Simulation summary

Pt7Ag2 in P-31m | HSEsol | density of states within about 0.2 eV of the Fermi level 0.808 states/eV per atom
Al2C2La (10-11) in P-3m1, film thickness 11.0 Å | PBEsol | density of states within about 0.2 eV of the Fermi level 0.261 states/eV per atom
Sc2Te3 (scandium(III) telluride) in Fddd, (100)-oriented surface, film thickness 8.1 Å | HSE06 | calculated smallest direct gap 1.247 eV
Co3Ni2O8 (100) in C2/m, film thickness 4.4 Å | r2SCAN+rVV10 | work function 5.63 eV
MnNb2Ta2 in I4/mmm | r2SCAN | lattice constant a 3.173 Å | lattice constant c 16.32 Å
CPSc3 (110) in Cmcm, film thickness 6.6 Å | PBEsol | work function 3.28 eV
wolframite-type ScNbO4 in P2/c | r2SCAN | calculated smallest direct gap 4.045 eV [measured: band gap = 4.8 eV (monoclinic wolframite-type, powder, UV-vis diffuse reflectance)]
RhRuTe4 in P21/c | HSE06 | density of states within about 0.4 eV of the Fermi level 0.448 states/eV per atom